HSE06 gives Pd8AgTe2 (110) (C2/m, #12) (d_slab = 7.8 Å) a vacuum work function of 4.6 eV. r²SCAN+rVV10 predicts that Ni2GaGe2 (100) (Pmmn, #59) (d_slab = 8.0 Å) has an electronic density of states near the Fermi level (within about 0.2 eV) of 0.375 states/eV per atom. r²SCAN+rVV10 gives an iron atom occupying a magnesium lattice site in Ca3MgN (Pm-3m, #221) (substitution level 1/8) an electron spin polarization in an energy window around E_F of 2.33 %, a total magnetic moment per cell of 3.793 μ_B and a largest local spin magnetic moment μ_spin of 3.663 μ_B. r2SCAN gives a hydrogen atom occupying an oxygen lattice site (site 1 of 4) in Ba2ZnO3 (C2/c, #15) (substitution level 1/12) a ΔE_sub of 5.2 eV. SevenNet-0 (machine-learned potential) predicts that ScNbSi (I4/mmm, #139) has a wavenumber of the lowest-lying optical phonon at the Brillouin zone centre (negative if imaginary) of 135.8 1/cm. PBEsol gives the (110) surface of Mg3Au2In (P4/mmm) (9.4 Å film) an E_surf of 0.8 J m⁻². LDA predicts that Ba2WAlO6 (Fm-3m) has an electronic density of states near the Fermi level (within about 0.4 eV) of 0.436 states/eV per atom. r2SCAN predicts that In6Ga6As11P (Amm2, #38) has a volume of 27 Å3/atom. MACE-MPA-0 (machine-learned potential) gives Y6CoCu5 (001) (Immm, #71) (d_slab = 21.6 Å) an E_surf of 1.0 J m⁻². r2SCAN predicts that CuPt-ordered InP0.5As0.5 has a volume of 27 Å3/atom. LDA gives the (110) surface of Cu8Sn (I4/mmm) (11.0 Å film) a vacuum work function of 4.9 eV. PBEsol predicts that Sc3Ti3FeBi2 (P-62m, #189) has a lattice constant a of 7.375 Å, a cell length c of 3.841 Å, a crystal density of 6.905 g/cc, an average nearest-neighbour interatomic distance of 2.707 Å and an average distance from Bi to its 9 nearest neighbors of 2.997 Å. HSE06 predicts that V3Cr2 (I4/mmm, #139) (remark: doubtful: it includes the strain energy of another functional's geometry) has an E_form of 0.3 eV/atom. vdW-DF gives LuAg4 (101) (I4/m, #87) (d_slab = 10.5 Å) (remark: doubtful) an electronic density of states near the Fermi level (within about 0.2 eV) of 0.467 states/eV per atom. PBEsol predicts that KGeF2Cl (P2_1/m, #11) has a θ_D^el of 169.6 K. r2SCAN predicts that a beryllium atom occupying a boron lattice site (site 2 of 4) in B3P2As (Pmm2, #25) (substitution level 1/12) has a lattice constant a of 3.284 Å, a b lattice parameter of 9.823 Å, a cell length c of 4.665 Å, a mean distance between the dopant and its 4 nearest neighbours of 2.083 Å and an atomic volume change ΔΩ/Ω_0 of 1.988 %. r2SCAN gives a germanium atom occupying an aluminum lattice site in LaGa2Al2 (I4/mmm, #139) (5.56% Ge doping) a lattice constant a of 4.293 Å, a cell length c of 11.03 Å, a mean distance between the dopant and its 4 nearest neighbours of 2.635 Å and an atomic volume change ΔΩ/Ω_0 of 0.277 %. r²SCAN+SOC predicts that Pt substituting for Pd (next to 6 Ag, 4 Pd and 2 Sn) in Pd3Ag2Sn (P2/m) (1 in 12) (remark: doubtful: it includes the strain energy of another functional's geometry) has a ΔE_sub of 0.2 eV. r²SCAN+SOC predicts that a selenium atom occupying an iodine lattice site in Mo3S3I (R-3, #148) (substitution level 1/4) has an electronic density of states near the Fermi level (within about 0.4 eV) of 0.587 states/eV per atom. HSE06 predicts that Au2SnBi (11-20) (P-6m2, #187) (d_slab = 4.5 Å) has an electronic density of states near the Fermi level (within about 0.2 eV) of 0.333 states/eV per atom. HSE06 predicts that ordered Mg0.4Cd0.4Zn0.2S (010) (Cm, #8) (d_slab = 8.0 Å) has an E_surf of 0.5 J m⁻². HSE06 gives a molybdenum atom occupying a vanadium lattice site in CsVCl6 (F-43m, #216) (substitution level 1/4) (remark: doubtful: it includes the strain energy of another functional's geometry) a ΔE_sub of 1.0 eV. HSE06 predicts that Fe2Co3Pt3Ni4 (P-1, #2) has a magnetic moment per atom of 1.4 Bohr magnetons per atom. HSE06 gives neutral interstitial antimony in Ca2MgPd3Sb4 (P-4m2, #115) (30-atom host supercell) an electronic density of states near the Fermi level (within about 0.4 eV) of 0.282 states/eV per atom. SG4 predicts that a bismuth atom occupying a lead lattice site in PbHg3Te4 (P-43m, #215) (substitution level 1/4) (remark: doubtful) has a ΔE_sub of 0.3 eV. HSE06 gives TlPS3 (Immm, #71) a lattice constant a of 7.120 Å, a b lattice parameter of 8.372 Å, a cell length c of 9.109 Å, a crystal density of 4.055 g/cc, an average nearest-neighbour interatomic distance of 2.283 Å and a closest atom–atom distance of 1.974 Å. When it is measured, a = 6.892, b = 7.932, c = 9.019 Å (diffraction, on the paper's own axes). DD-r²SCANH predicts that Sc substituting for V in MgV2O6 (C2/m) (1 in 6) (remark: doubtful) has a calculated largest gap near E_F of 3.793 eV. HSE06 predicts that CaMoO4 (I4_1/amd, #141) has a calculated minimum direct band gap of 5.434 eV. Experimentally, CaMoO4 (tetragonal scheelite, I41/a) has a band gap of 3.79 eV (powder, UV-vis diffuse reflectance). r²SCAN+SOC gives a nanosheet of ordered WSe0.5Te1.5 (Cm, #8) (number of layers: 1) (remark: doubtful: it includes the strain energy of another functional's geometry) an E_form of -0.2 eV/atom. r²SCAN+D3(BJ)-ATM predicts that a gallium atom occupying a silicon lattice site in NbSiSe (P4/nmm, #129) (substitution level 1/8) has a ΔE_sub of 0.4 eV. PBEsol predicts that ordered Sr1.5Ca0.5SnO4 (Amm2, #38) (remark: doubtful: the cell and its end members may not have kept one structure) has an energy of mixing ΔE_mix (reference states: Sr2SnO4 and Ca2SnO4, both in space group I4/mmm) of 6.385 meV per atom. HSE06 gives a nickel atom occupying a rhodium lattice site in ScRhGa5 (P4/mmm, #123) (substitution level 1/4) a ΔE_sub of 1.0 eV.